Simulation summary

According to WC, NbMoS3 (space group P21/m) has a computed VBM–CBM gap of 0.00 eV.
At the GGA-PBEsol level, AlB2-type VB2 (space group P6/mmm) shows a computed VBM–CBM gap of 0.00 eV. As measured, VB2 (P6/mmm) has a band gap of 0 eV (a metal, no gap).